Calculated properties

Task: estimate the r2SCAN+rVV10 result for a sheet of W2S3Se [Pmn21] (2 layers).
Answer: computed minimum direct band gap 1.544 eV

Q: What does DFT-PBEsol give for the (100) facet of Ni<sub>4</sub>GeSi [Pmn2<sub>1</sub>, No. 31] (film thickness 5.6 Å)?
A: The average nearest-neighbour interatomic distance is 2.314 Å, the distance between the top and bottom atomic planes of the slab is 4.128 Å and the shortest nearest-neighbor distance is 2.244 Å.

Task: estimate the DFT-PBEsol result for In<sub>4</sub>Ga<sub>2</sub>P<sub>3</sub>Sb<sub>2</sub>As [Cm, No. 8].
Answer: density ρ 5.234 g/cc, average nearest-neighbour interatomic distance 2.516 Å, unit-cell edge length a 13.92 Å, unit-cell edge length b 4.222 Å, unit-cell edge length c 12.02 Å and lattice parameter β (conventional cell) 114.8 °

Q: What does DFT-r2SCAN give for a neutral As monovacancy (VAs) in In<sub>2</sub>NAs [R3m, No. 160] (52-atom supercell)?
A: The density of states within about 0.4 eV of the Fermi energy is 0.128 states/eV per atom.

Task: estimate the optB86b-vdW result for Pb substituting for As in SrInAl2As [P3m1] (1 in 6).
Answer: density of states within about 0.4 eV of the Fermi energy 0.342 states/eV per atom

Q: What does DFT (LDA) give for YNbO4 [P21] (remark: doubtful: it includes the strain energy of another functional's geometry)?
A: The heat of formation is -3.59 eV per atom.

Task: estimate the AM05 result for SnZrGe<sub>2</sub>Si<sub>2</sub>N<sub>8</sub> [Pm, No. 6].
Answer: computed largest energy gap near the Fermi level 1.853 eV and computed electronic gap between occupied and empty levels 1.853 eV

Q: What does DFT-PBEsol give for substitutional Zr on the Ta site (ZrTa) in aluminum orthotantalate (AlTaO<sub>4</sub>) [P2/c, No. 13] (site fraction 1/4) (remark: doubtful: the moment doesn't fit the electron count, so bands are partly filled on this k-mesh)?
A: The total magnetization of the cell is 0.863 μB and the largest on-site spin moment is 0.085 μB.

Q: What does rev-vdW-DF2 give for NiTiCl<sub>6</sub> [R3, No. 146]?
A: The largest on-site spin moment is 1.388 μB.

Task: estimate the DFT-HSE06 result for the (001) facet of SnGeSi [C2/m, No. 12] (5.3 Å thick hydrogen-passivated film).
Answer: electron affinity χ 3.29 eV

Q: What does DFT (LDA) give for Te [P3121]?
A: The computed electronic gap between occupied and empty levels is 0.122 eV.

Q: What does DFT-PBE give for the (100) facet of nickel disilicide (NiSi<sub>2</sub>) [I4/mcm, No. 140] (film thickness 5.5 Å)?
A: The vacuum work function is 4.88 eV.
Experimentally, NiSi2 (Fm-3m) has a work function of 5.03 eV.

Task: estimate the DFT-r2SCAN result for Bi7Sb [C2/m] (close pair).
Answer: pair binding energy (negative = bound) 0.015 eV

Task: estimate the DFT-PBE result for rock-salt scandium monoantimonide.
Answer: mean atomic volume 25.4 Å³/atom
Measurements on it find a volume of 25.05 Å³/atom (diffraction).

Q: What does PBE+D3(BJ) give for a two-dimensional crystal of Ta<sub>2</sub>PdSe<sub>6</sub> [C2/m, No. 12] (2-layer)?
A: The vacuum work function is 5.06 eV.

Task: estimate the DFT-r2SCAN result for substitutional Cu on the Ni site (CuNi) in FeNiB<sub>2</sub> [I-4m2, No. 119] (25% Cu substitution).
Answer: density of states within about 0.4 eV of the Fermi energy 0.417 states/eV per atom, spin polarisation of the electronic states near the Fermi level -3.23 %, total magnetization of the cell 5.67 μB and largest on-site spin moment 1.412 μB